With PBEsol, we obtain for β-Si3N4(0001) surface (4.4 Å slab) a theoretical band gap of 1.16 eV. As measured, bulk Si3N4 (amorphous) has a band gap of 5.0 eV (stoichiometric).

Calculations on GaInS3 (space group R32) with PBEsol yield a bulk modulus of 89 GPa.

Calculations on a C atom occupying a N lattice site (C_N) (5-fold site) in TiAgSc2N4 (space group P-6m2) (C doping level: 25%) with r2SCAN yield a density of states within about 0.4 eV of the Fermi level of 0.326 states/eV per atom.

Calculations on C15 Al2Sc (space group Fd-3m) with PBEsol yield a lattice constant a of 7.530 Å. As measured, it has a = 7.58 Å (Cu2Mg type).

Calculations on an atomically thin sheet of ZrHfSe4 (space group C2/m) (2-layer slab) with LDA yield an ionization energy of 5.75 eV.

Calculations on rhombohedral In2O3 with r2SCAN yield a lattice constant a of 5.518 Å, a lattice constant c of 14.59 Å, a density of 7.189 g/cm³, a mean distance to the nearest neighbour of 2.134 Å and a shortest distance between two atoms of 2.134 Å. Experimentally, it has a = 5.483, c = 14.493 Å (powder XRD) and a density of 7.3115 g/cm³ (α, corundum).

With r2SCAN, we obtain for Y3LuNi4Sb4 (space group P-43m) a volume of 20.9 Å³/atom.

With r2SCAN, we obtain for Ca3AsPO8 (space group R3m) (remark: doubtful: it includes the strain energy of another functional's geometry) an energy of mixing from Ca3P2O8 and Ca3As2O8 in the R-3m structure of 10.57 meV/atom.

Calculations on Al3Ga2As2P3 (space group Cm) with PBE (remark: doubtful) yield a mean electron effective mass of 0.37 m_e.

Calculations on B6N3AsP2 (space group Cm) with optB88-vdW yield a density of states within about 0.4 eV of the Fermi level of 0.026 states/eV per atom.

With PET-OMat-S (machine-learned potential), we obtain for VHf2CN2 (space group Imm2) (remark: not the ground state) a volume of 11.1 Å³/atom.

Calculations on a neutral Si interstitial in CoNiSi4 (space group P4/mmm) (24-atom cell) with PBE yield a density of states within about 0.4 eV of the Fermi level of 0.229 states/eV per atom.

With SevenNet-0 (machine-learned potential), we obtain for PdSe2(100) surface (space group Pa-3) (6.3 Å slab) a surface energy of -0.02 J/m2.

Calculations on the (001) surface of CaGe (space group Cmcm) (11.8 Å film) with LDA (remark: doubtful) yield a density of states within about 0.2 eV of the Fermi level of 0.246 states/eV per atom.

With PBEsol, we obtain for the (110) surface of Ti2GaAl (space group P4/mmm) (4.0 Å film) a theoretical band gap of 0.00 eV.

With LDA, we obtain for Zn3Hg2S5(11-20) surface (space group R3m) (7.8 Å slab) an electron affinity of 4.50 eV.

With revTPSS, we obtain for Zr7HfC2N6 (space group Pm) a theoretical band gap of 0.00 eV.

With WC, we obtain for PdNi2Sb4 (space group C2/m) a density of states within about 0.4 eV of the Fermi level of 0.525 states/eV per atom and an energy of mixing from Ni3Sb4 and Pd3Sb4 in the C2/m structure of 10.87 meV/atom.

Calculations on a neutral vacant N site (Va_N) (next to 3 Hf and 3 Nb) in Nb4ZrHf3N8 (space group P-6m2) (supercell size: 32 atoms) with WC yield a density of states within about 0.4 eV of the Fermi level of 0.381 states/eV per atom.

With PBEsol, we obtain for a neutral vacant B site (Va_B) in Be2CsBO3F2 (space group R32) (supercell size: 36 atoms) a net spin moment of the cell of 3 μB and a largest spin moment on one atom of 0.651 μB.

With r2SCAN+SOC, we obtain for a Ga atom occupying a Mg lattice site (Ga_Mg) in Cu3MgS2Se2 (space group P3m1) (on 1 of 4 sublattice sites) (remark: doubtful: it includes the strain energy of another functional's geometry) a substitution energy of 0.51 eV.

Calculations on a neutral vacant Li site (Va_Li) in LiC6 (space group P6/mmm) (C-rich chemical potentials, 42 atoms per supercell, biaxial ε∥ = -3% in (0001)) with PW91 (remark: doubtful: it includes the strain energy of another functional's geometry) yield a formation energy of -0.70 eV.

With PBE, we obtain for AlIn5AsNSb4 (space group Pm) an energy of mixing from In5AlAs2Sb4 and In5AlN2Sb4 in the Pm structure of 17.80 meV/atom.

With MACE-MPA-0 (machine-learned potential), we obtain for Nb2CO (space group R-3m) a shear modulus (Hill average) of 44.73 GPa, a Young's modulus (Hill average) of 124.6 GPa, an elastic constant C11 of 261.9 GPa, an elastic constant C12 of 138.4 GPa, an elastic constant C13 of 162.5 GPa and an elastic constant C33 of 311.0 GPa.

Calculations on SnGeSiN4(010) surface (space group P21/m) (4.7 Å slab) with PBE yield an ionization energy of 5.84 eV.

With PBEsol, we obtain for chalcopyrite GaInP2(110) surface (space group I-42d) (6.0 Å slab) an electron affinity of 4.79 eV.

With PBE, we obtain for a neutral N interstitial defect (N_i) in face-centered cubic Ru (supercell size: 27 atoms) a density of states within about 0.4 eV of the Fermi level of 0.963 states/eV per atom.

Calculations on a neutral vacant Br site (Va_Br) in BeBr2 (space group P3121) (supercell size: 27 atoms) with PBE yield a theoretical widest gap near the Fermi level of 3.677 eV and a theoretical gap between filled and empty levels of 0.727 eV.

With HSE06, we obtain for TiHfO4 (space group I-4m2) a theoretical band gap of 3.74 eV. Experiment gives TiHfO4 (orthorhombic, Pbcn) an optical gap of 3.42 eV (film, as deposited, indirect allowed transition, XPS Hf:Ti 0.48:0.52, optical absorption).

Calculations on InScN2(110) surface (space group P4/mmm) (4.6 Å slab) with PET-MAD-S 1.6 (machine-learned potential) yield a surface energy of 1.09 J/m2.

Calculations on Cd3S2Te (space group C2/m) with LAK (remark: doubtful: it includes the strain energy of another functional's geometry) yield a formation energy of -0.61 eV/atom.

Calculations on a neutral Si-on-Ge antisite (site 1 of 3) in Si2CGe (space group P3m1) (36-atom cell, from the pure elements) with PBEsol (remark: doubtful: it includes the strain energy of another functional's geometry) yield a formation energy of -0.24 eV.